Within PBEsol, NaSrAs (space group P-62m) is found to have a volume per atom of 26 Å³ per atom. Experiment gives it a volume of 27.04 Å³/atom (diffraction).
loellingite iron diarsenide (-3% [100] uniaxial strain) was studied in PET-MAD-S 1.6 (machine-learned potential), where its volume per atom equals 15 Å³ per atom. Experimentally, unstrained FeAs2 (Pnnm) has a volume of 15.24 Å³/atom (diffraction).
Within PBE, zinc-blende ZnS (space group F-43m) (-1% biaxial strain in the (001) plane) is found to have a volume per atom of 20 Å³ per atom. Measurements on unstrained ZnS (F-43m) find a volume of 20.51 Å³/atom (diffraction).
YScGaN3 (space group P3m1) was studied in PBEsol, where its mh* (harmonic average over directions) equals 0.618 m_0, its modulus of rigidity (Hill average) equals 81.16 GPa, its E_Hill equals 213.9 GPa, its elastic stiffness constant C11 equals 348.5 GPa and its elastic stiffness constant C12 equals 140.5 GPa.
Within PBE+D3(BJ), white tin (elemental tin) (pressurized to 1.5 GPa) (remark: without LO-TO splitting) is found to have a highest-frequency Γ mode without LO–TO splitting of 137 cm-1. In the lab, Sn (β-Sn, I41/amd) at ambient pressure shows a highest zone-centre phonon of 132.5 cm⁻¹ (Γ5 mode, neutron scattering).
Within r2SCAN+rVV10, HAlO2 (space group Pmn21) (biaxial ε∥ = -1.5%, (001) plane) is found to have a calculated minimum vertical band gap of 7.356 eV.
tetragonal yttrium dicarbide (space group I4/mmm) (-2% [001] uniaxial strain) was studied in PET-OMat-S (machine-learned potential), where its volume per atom equals 14 Å³ per atom. Measurements on unstrained YC2 (I4/mmm) find a volume of 13.95 Å³/atom (diffraction).
NaCl-type stannous selenide was studied in PBE, where its bulk modulus K equals 49 GPa. Experiment gives SnSe (GeS-type orthorhombic (Phase I), Pnma) a bulk modulus of 39.8 GPa (powder, 300 K, EOS fit to synchrotron XRD P-V data).
Within LDA, InAl2N3 (space group I-4m2) is found to have a volume per atom of 12 Å³ per atom.
Within revPBE, MoGeSi (space group I4mm) is found to have a density of states within about 0.2 eV of the Fermi energy of 0.115 states/eV per atom.
Within PBE, InAlN2 (space group P3m1) (biaxial ε∥ = -1.2%, (10-10) plane) is found to have an E_strain of 3.648 meV atom⁻¹ and an average in-plane stress (σxx + σyy)/2 (tensile > 0) of -3.682 GPa.
Y2B (space group R-3m) was studied in PW91, where its calculated energy gap equals 0.0 eV.
Pb2ZnTe3 (space group P-3m1) was studied in PET-OMAD-S (machine-learned potential), where its elastic stiffness constant C44 equals 20.58 GPa, its ν_VRH equals 0.376, its longitudinal acoustic velocity (polycrystalline average) equals 2.752 km s⁻¹, its vt (polycrystal) equals 1.228 km s⁻¹ and its Debye temperature from elastic constants equals 133.6 K.
Within PBEsol, InAl2PAs2 (space group I-4m2) (remark: doubtful) is found to have an average high-frequency dielectric constant of 10.40, an isotropic average of the lattice thermal conductivity tensor at 300 K of 16.67 W/(m K), an in-plane (⊥ c) lattice thermal conductivity at 300 K of 19.68 W/(m K), a lattice thermal conductivity in the c direction at 300 K of 10.65 W/(m K), a direction-averaged lattice contribution to the thermal conductivity at 300 K with every element isotopically pure of 16.70 W/(m K) and an isotropically averaged refractive index n(λ → ∞) of 3.225.
In2AlP3 (space group Imm2) was studied in revTPSS, where its calculated energy gap equals 1.5 eV.
Within PBEsol, MgCu2-type CaAl2 (remark: without LO-TO splitting) is found to have a highest-frequency Γ mode without LO–TO splitting of 361 cm-1.